DFT results

hcp Re (P63/mmc) (at 10 GPa) was studied in optB88-vdW, where its atomic volume equals 14.6 Å³ per atom. Experimentally, Re (P63/mmc) at ambient pressure has a volume of 14.71 Å³/atom (diffraction).
Within PBEsol, CuAu-ordered Ga<sub>2</sub>AsP is found to have an atomic volume of 21.4 Å³ per atom.
tetragonal strontium carbide (-1% uniaxial strain along [110]) was studied in CHGNet 0.3.0 (machine-learned potential), where its atomic volume equals 19.1 Å³ per atom. Experimentally, unstrained SrC2 (I4/mmm) has a volume of 19.09 Å³/atom (diffraction).
tetragonal ScNi<sub>2</sub>Si<sub>2</sub> (I4/mmm) was studied in PBEsol, where its atomic volume equals 13.6 Å³ per atom.
cubic Li<sub>2</sub>AgAl (F-43m) was studied in optB88-vdW, where its atomic volume equals 15.9 Å³ per atom. When Li2AgAl (F-43m) is measured, the volume is 16.00 Å³/atom (diffraction).
Within PBEsol, AlB2-type ZrB2 (P6/mmm) is found to have an atomic volume of 10.1 Å³ per atom. Measurements on it find a volume of 10.18 Å³/atom (diffraction).
cubic CaZn<sub>3</sub>O<sub>4</sub> (P-43m) was studied in rigid-ion Morse (force field), where its atomic volume equals 13.1 Å³ per atom.
Within MS2, diamond-cubic germanium (Fd-3m) (at 4.5 GPa) is found to have an atomic volume of 21.6 Å³ per atom. As measured, Ge (Fd-3m) at ambient pressure has a volume of 22.63 Å³/atom (298 K, diffraction).
Within r²SCAN, tetragonal YTiSn (P4/nmm) is found to have an atomic volume of 24.1 Å³ per atom.
Within r²SCAN, tetragonal MoTaNbC<sub>3</sub> (I4mm) is found to have an atomic volume of 10.9 Å³ per atom.
Within LDA, cubic PtCu<sub>3</sub> (Pm-3m) (remark: doubtful: the cell isn't fully relaxed) is found to have an atomic volume of 12.0 Å³ per atom.
2H-tin disulfide (at 0.5 GPa) was studied in PET-MAD-S 1.6+D3(BJ) (machine-learned potential), where its atomic volume equals 22.5 Å³ per atom.
Within LDA, trigonal GaBP<sub>2</sub> (P3m1) (at 3 GPa) is found to have an atomic volume of 14.9 Å³ per atom.
Within r²SCAN, rock-salt tin(II) telluride (Fm-3m) is found to have an atomic volume of 32.1 Å³ per atom. Experimentally, it has a volume of 31.11 Å³/atom (diffraction).
hexagonal rhenium diboride (+1% uniaxial strain along [0001]) was studied in PBEsol, where its atomic volume equals 9.1 Å³ per atom. Measurements on unstrained ReB2 (P63/mmc) find a volume of 9.08 Å³/atom (diffraction).
Within r²SCAN, Mg3PbSe4 (Pm-3m) is found to have an atomic volume of 23.3 Å³ per atom.
Within PBEsol+SOC, zinc-blende ZnSe (at 1 GPa) is found to have an atomic volume of 22.1 Å³ per atom. Measurements on ZnSe (F-43m) at ambient pressure find a volume of 22.76 Å³/atom (diffraction).
Within r²SCAN, Ga2BP3 (P3m1) is found to have an atomic volume of 17.6 Å³ per atom.
Within PBEsol, A15 Mo<sub>3</sub>Al (at 3 GPa) is found to have an atomic volume of 14.7 Å³ per atom.
c-boron nitride (+0.5% biaxial strain in the (001) plane) was studied in MACE-MPA-0 (machine-learned potential), where its atomic volume equals 6.0 Å³ per atom. Experimentally, unstrained BN (F-43m) has a volume of 5.91 Å³/atom (diffraction).
Within PET-OMat-S (machine-learned potential), B20 PtAl (P2<sub>1</sub>3) (at 6 GPa) is found to have an atomic volume of 14.4 Å³ per atom.
Within PBE+D3, cubic copper(I) oxide (Pn-3m) (+1.5% uniaxial strain along [001]) is found to have an atomic volume of 12.9 Å³ per atom. When unstrained Cu2O (Pn-3m) is measured, the volume is 12.96 Å³/atom (diffraction).
Within revPBE, gamma-titanium aluminide (+1.5% biaxial strain in the (001) plane) is found to have an atomic volume of 16.8 Å³ per atom.
tetragonal W<sub>3</sub>Nb<sub>2</sub> (I4/mmm) was studied in PBEsol, where its atomic volume equals 16.3 Å³ per atom.
Within PET-MAD-S 1.6 (machine-learned potential), cassiterite (tin dioxide) (at 4 GPa) is found to have an atomic volume of 11.9 Å³ per atom. In experiments on SnO2 (P42/mnm) at ambient pressure, the volume is 11.92 Å³/atom (diffraction).
Within PBE, trigonal NiRhAl (P3m1) is found to have an atomic volume of 13.1 Å³ per atom.
Within PBE, trigonal GaB<sub>2</sub>P<sub>3</sub> (P3m1) is found to have an atomic volume of 14.7 Å³ per atom.
tetragonal TiVC<sub>2</sub> (P4/mmm) was studied in r²SCAN, where its atomic volume equals 9.5 Å³ per atom.
Within MS2, orthorhombic SnGeO<sub>4</sub> (Cmmm) is found to have an atomic volume of 10.8 Å³ per atom.
Within r²SCAN, cubic TiNi<sub>2</sub>Sn (Fm-3m) is found to have an atomic volume of 14.0 Å³ per atom. Experimentally, TiNi2Sn (Fm-3m) has a volume of 14.11 Å³/atom (diffraction).
Within PBEsol, full-Heusler LiPd<sub>2</sub>Ge is found to have an atomic volume of 13.4 Å³ per atom.
Within WC, tetragonal Hf<sub>2</sub>ZrNbN<sub>4</sub> (I-4m2) is found to have an atomic volume of 11.4 Å³ per atom.